Benchmark for C6H4Cl2N2Ni (Pnma)

Volume: calculated: r2SCAN+rVV10 12.73 Å³/atom | measured: 13.18 Å³/atom (298 K, diffraction)